crystal; space group; system; lab value; theory; bulk modulus K [GPa]
orthorhombic LaGe; Cmcm, #63; -; -; r2SCAN; 67
rhombohedral CaZn₂Ga; R3̄m, #166; -; -; HSE06; 45
hexagonal LiTaTe₂; P6₃/mmc, #194; -; -; PBEsol; 57
Y4SnAsS2; P2/m; on the lattice of Y4SnSbS2; -; HSE06; 62
Nb4CrMoB4; P4/m; -; -; r2SCAN; 271
ZnAuAlTe4; I-4; -; -; PET-OMAD-S (machine-learned potential); 39
monoclinic Ba₄RhAu; C2/m, #12; -; -; MACE-MPA-0 (machine-learned potential); 11
tetragonal TaPd₂Ni; I4/mmm, #139; -; -; HISS; 245
AuSnSb; F-43m; -; -; r2SCAN; 74
CsMgIrCl6; P312; -; -; PET-MAD-S 1.6 (machine-learned potential); 20
tetragonal Cd₂Be₃O₅; I4̄m2, #119; -; -; MACE-MPA-0 (machine-learned potential); 148
tetragonal NiSi; P4/mmm, #123; -; NiSi (Pnma): bulk modulus 165 GPa (powder, 300 K, synchrotron X-ray diffraction in a diamond anvil cell); r2SCAN; 202
Hf4Ni3; P6/mmm; -; -; r2SCAN; 150
trigonal BaScO₆I; P312, #149; -; -; SevenNet-0 (machine-learned potential); 68
hexagonal LuGa₂; P6/mmm, #191; -; -; HSE06; 83
tetragonal CrPt₂In; P4/mmm, #123; -; -; PBEsol; 184
rhombohedral CuAgSn₆; R3̄, #148; -; -; PET-OMat-S (machine-learned potential); 42
monoclinic TaTiW₄; C2/m, #12; -; -; PET-MAD-S 1.6 (machine-learned potential); 198
monoclinic ordered CsK₀.₅Rb₀.₅S₃; Cm, #8; -; -; PET-OMAD-S (machine-learned potential); 16
trigonal ordered HgS₀.₂₅Te₀.₇₅; P3m1, #156; -; -; PET-OMat-S (machine-learned potential); 36
cubic Nb₂MoNi; Fm3̄m, #225; -; -; BEEF-vdW; 194
rhombohedral AlSCl; R3m, #160; -; -; LDA; 33
rhombohedral Y₂PtPd₃; R3̄m, #166; -; -; MACE-MPA-0 (machine-learned potential); 127
hexagonal Hf₃Pd₂Sn₃; P6̄2m, #189; -; -; PET-MAD-S 1.6 (machine-learned potential); 112
tetragonal Sr₃Tl; P4/mmm, #123; -; -; HSE06; 17
trigonal ordered ZnSe₀.₈Te₀.₂; P3m1, #156; -; -; SevenNet-l3i5 (machine-learned potential); 52
tetragonal Zn₃WN₄; I4̄2m, #121; -; -; PBEsol; 161
tetragonal Mo₄IrRhCo₂; P4/mmm, #123; -; -; HSEsol; 323
orthorhombic TaPtCu₂; Pmmn, #59; -; -; EAM (force field); 192
monoclinic Cs₂ZnI₄; P2₁/m, #11; -; -; PET-MAD-S 1.6+D3(BJ) (machine-learned potential); 10
tetragonal Ta₅Mn₄Ir; P4/mmm, #123; -; -; PBEsol; 264
trigonal Mg₃Cd₂HgSe₆; P3m1, #156; -; -; PBEsol; 50